Simulation summary

L12 TiPd3, -2.4% biaxial strain in the (111) plane
functional: HSE06
mean atomic volume: 14.2 Å^3/atom
observed: unstrained TiPd3 (Pm-3m): volume 13.94 Å³/atom (diffraction)

TaCo2Al5 in I4/mmm
functional: MS-PBEl
mean atomic volume: 13.6 Å^3/atom

RbAgSiCl6 in P312, at 4 GPa
functional: WC
mean atomic volume: 24.1 Å^3/atom

TiMoPbC in P63mc
functional: r²SCAN
mean atomic volume: 15.6 Å^3/atom

MoNi4Pd2Zn in P-4m2
functional: GGA-PBEsol
mean atomic volume: 12.3 Å^3/atom

alpha-NbO2, -0.5% biaxial strain in the (001) plane
functional: vdW-DF3-opt1
mean atomic volume: 11.6 Å^3/atom
observed: unstrained NbO2 (I41/a): volume 11.72 Å³/atom (diffraction)

ZnTe in P6422
functional: HSE06
mean atomic volume: 26.1 Å^3/atom
observed: ZnTe (F-43m): volume 28.22 Å³/atom (diffraction)

In2Au2Sn3 in I4/mmm
functional: r²SCAN
mean atomic volume: 23.7 Å^3/atom

Sr2GeO4 in Fddd, +1.6% uniaxial strain along [100]
functional: PET-OMAD-S+D3(BJ) (machine-learned potential)
mean atomic volume: 15.6 Å^3/atom

TiNbCr2N4 in Pmm2, at 4.5 GPa
functional: r²SCAN
mean atomic volume: 9.4 Å^3/atom

CoAu2Ga2 in P3m1
functional: PET-OMat-S (machine-learned potential)
mean atomic volume: 17.1 Å^3/atom

ReSnTeS2Se in Cm
functional: r²SCAN
mean atomic volume: 24.8 Å^3/atom

AlB2-type NbB2 in P6/mmm
functional: MS2
mean atomic volume: 9.1 Å^3/atom

Mo2FeB2 in P4/mbm, +2.4% biaxial strain in the (110) plane
functional: GGA-PBEsol
mean atomic volume: 10.5 Å^3/atom
observed: unstrained Mo2FeB2 (P4/mbm): volume 10.60 Å³/atom (diffraction)

GaSBr in Amm2
functional: rev-vdW-DF2
mean atomic volume: 28.3 Å^3/atom

ordered In0.75Ga0.25Te0.25Se0.5S0.25 in Pm
functional: r2SCAN+D3(BJ)
mean atomic volume: 29.2 Å^3/atom